Computed values

PBEsol predicts that Ta2VC3 [Immm] (+2.4% (100) biaxial strain) has a density of states N(E) averaged over approximately EF ± 0.2 eV of 0.447 states/eV per atom, an energy difference ΔE with respect to the unstrained lattice of 23.51 meV per atom and a mean in-plane stress (negative in compression) of 15.24 GPa.
PBEsol gives ZrCoSi4 [Amm2] a density of states N(E) averaged over approximately EF ± 0.2 eV of 0.545 states/eV per atom.
r2SCAN predicts that Sr2TiNbO6 [P4/mmm] (+1.6% (100) biaxial strain) has a density of states N(E) averaged over approximately EF ± 0.2 eV of 0.225 states/eV per atom, an energy difference ΔE with respect to the unstrained lattice of 6.521 meV per atom and a mean in-plane stress (negative in compression) of 5.346 GPa.
PBE predicts that B11 ZrAg has a density of states N(E) averaged over approximately EF ± 0.2 eV of 0.579 states/eV per atom and a mean Fermi velocity ⟨vF⟩ of 4.645 10⁵ m/s.
LDA gives Fe2CoNi [Pmmm] (+2% biaxial strain in the (001) plane) a density of states N(E) averaged over approximately EF ± 0.2 eV of 1.635 states/eV per atom, a mean Fermi velocity ⟨vF⟩ of 2.048 10⁵ m/s, a spin polarization near the Fermi level of 32.57 %, a maximum site-projected spin moment of 1.850 μB and a mean in-plane stress (negative in compression) of 9.329 GPa.
PBEsol predicts that HfFePdSi2 [I-4m2] has a density of states N(E) averaged over approximately EF ± 0.2 eV of 0.533 states/eV per atom.
TPSS predicts that Co3Ni3Cd2C2 [P4mm] (+1.5% (110) biaxial strain) has a density of states N(E) averaged over approximately EF ± 0.2 eV of 0.738 states/eV per atom, a spin polarization near the Fermi level of 16.92 % and a maximum site-projected spin moment of 0.967 μB.
r2SCAN gives AgGaO2 [P3m1] (remark: doubtful) a density of states N(E) averaged over approximately EF ± 0.2 eV of 0.140 states/eV per atom.
r2SCAN gives HfTaC2 [P4/mmm] (at 10 GPa) a density of states N(E) averaged over approximately EF ± 0.2 eV of 0.245 states/eV per atom.
r2SCAN+rVV10 predicts that Ni3Pd [R-3m] has a density of states N(E) averaged over approximately EF ± 0.2 eV of 1.195 states/eV per atom, a mean Fermi velocity ⟨vF⟩ of 3.129 10⁵ m/s, a spin polarization near the Fermi level of -73.72 % and a maximum site-projected spin moment of 0.828 μB.
revPBE predicts that NbHfSi2 [Pmmn] has a density of states N(E) averaged over approximately EF ± 0.2 eV of 0.415 states/eV per atom.
r2SCAN predicts that Mg3Sb [Pm-3m] has a density of states N(E) averaged over approximately EF ± 0.2 eV of 0.382 states/eV per atom, a Hill shear modulus of 21.37 GPa, an isotropic Young's modulus in the Voigt–Reuss–Hill (VRH) scheme of 55.61 GPa, an elastic stiffness coefficient c11 of 72.10 GPa, an elastic stiffness coefficient c12 of 33.98 GPa and an elastic stiffness coefficient c44 of 23.06 GPa.
PBE gives Au4InSn [R3] a density of states N(E) averaged over approximately EF ± 0.2 eV of 0.317 states/eV per atom.
r2SCAN+D3(BJ) predicts that strontium subnitride [R-3m] (fixed Ca2N cell) has a density of states N(E) averaged over approximately EF ± 0.2 eV of 0.353 states/eV per atom and a mean Fermi velocity ⟨vF⟩ of 4.224 10⁵ m/s.
PBE predicts that NiPt [R-3m] has a density of states N(E) averaged over approximately EF ± 0.2 eV of 1.460 states/eV per atom, a mean Fermi velocity ⟨vF⟩ of 3.280 10⁵ m/s, a spin polarization near the Fermi level of -67.43 % and a maximum site-projected spin moment of 0.806 μB. When Ni0.5Pt0.5 (alloy, Fm-3m) is measured, the ordered moment is 0.28 μB (for Ni, magnetic diffuse neutron scattering).
PBE gives Cu4PdNiSn2 [Pmm2] (-3% biaxial strain in (001), no Poisson relaxation) a density of states N(E) averaged over approximately EF ± 0.2 eV of 0.359 states/eV per atom.
LAK predicts that HfWMo2N4 [P2/m] has a density of states N(E) averaged over approximately EF ± 0.2 eV of 0.430 states/eV per atom.
PBEsol predicts that C54 titanium disilicide [Fddd] ([010] axis strained uniaxially by +2%) has a density of states N(E) averaged over approximately EF ± 0.2 eV of 0.370 states/eV per atom, an energy difference ΔE with respect to the unstrained lattice of 4.974 meV per atom and a uniaxial stress σ (positive in tension) of 6.175 GPa.
PBE gives α-MnSe [Fm-3m] (remark: not the ground state) a density of states N(E) averaged over approximately EF ± 0.2 eV of 0.485 states/eV per atom, a mean Fermi velocity ⟨vF⟩ of 5.185 10⁵ m/s, a spin polarization near the Fermi level of -1.20 % and a maximum site-projected spin moment of 4.213 μB.
PBE predicts that SrCuOSe [Cmcm] has a density of states N(E) averaged over approximately EF ± 0.2 eV of 0.253 states/eV per atom.
PBEsol gives holmium arsenide [Fm-3m] (-1.5% (110) biaxial strain) (remark: not the ground state) a density of states N(E) averaged over approximately EF ± 0.2 eV of 8.452 states/eV per atom, a mean Fermi velocity ⟨vF⟩ of 0.306 10⁵ m/s, a spin polarization near the Fermi level of -97.13 %, a maximum site-projected spin moment of 3.683 μB, an energy difference ΔE with respect to the unstrained lattice of 4.300 meV per atom and a mean in-plane stress (negative in compression) of -2.162 GPa.
LAK predicts that PdCoOS [R3m] (+2% biaxial strain in the (11-20) plane) (remark: doubtful) has a density of states N(E) averaged over approximately EF ± 0.2 eV of 0.199 states/eV per atom.
PBE gives YVCoCu [Amm2] (on the lattice of YVCoAu) (remark: doubtful) a density of states N(E) averaged over approximately EF ± 0.2 eV of 0.662 states/eV per atom.
PBE gives a two-dimensional structure of MoReS3Se (in-plane εxx = εyy = +1%) a density of states N(E) averaged over approximately EF ± 0.2 eV of 0.598 states/eV per atom, an energy difference ΔE with respect to the unstrained lattice of 1.577 meV per atom and a mean in-plane 2D stress (positive = tensile) of 0.783 N/m.